DFT results

[vdW-DF2] AlB2-type B2Cr [P6/mmm]: Cr spin magnetic moment m_s = 1.33 Bohr magnetons [experiment: ordered moment 0.5 μB (hexagonal C32 (AlB2-type), single crystal, for Cr, neutron scattering)]